Simulation summary

Pb$_2$BiAsTe$_2$ (space group C2/c, monoclinic) by r2SCAN+rVV10 → atomic volume 31 Å^3/atom
Pb$_{31}$VSe$_{32}$ (space group Pm$\bar{3}$m, cubic) by r2SCAN+rVV10 → atomic volume 29 Å^3/atom
CrZr8Ge7O32 (space group I-4) by HSE06 hybrid DFT → atomic volume 10 Å^3/atom
Dy$_3$Sc$_2$Se$_7$ (space group C2/m, monoclinic) by r2SCAN meta-GGA → atomic volume 24 Å^3/atom
Ag7Mg(P2O7)4 (space group C2) by r2SCAN meta-GGA → atomic volume 12 Å^3/atom
KYGeS4 (space group P21) by r2SCAN meta-GGA → atomic volume 26 Å^3/atom
Pb$_7$Bi$_4$Se$_{13}$ (space group C2/m, monoclinic) by r2SCAN meta-GGA → atomic volume 30 Å^3/atom [experiment: volume 28.43 Å³/atom (100 K, diffraction)]
MnCo$_5$Ga$_2$ (space group P4/mmm, tetragonal) by r2SCAN meta-GGA → atomic volume 12 Å^3/atom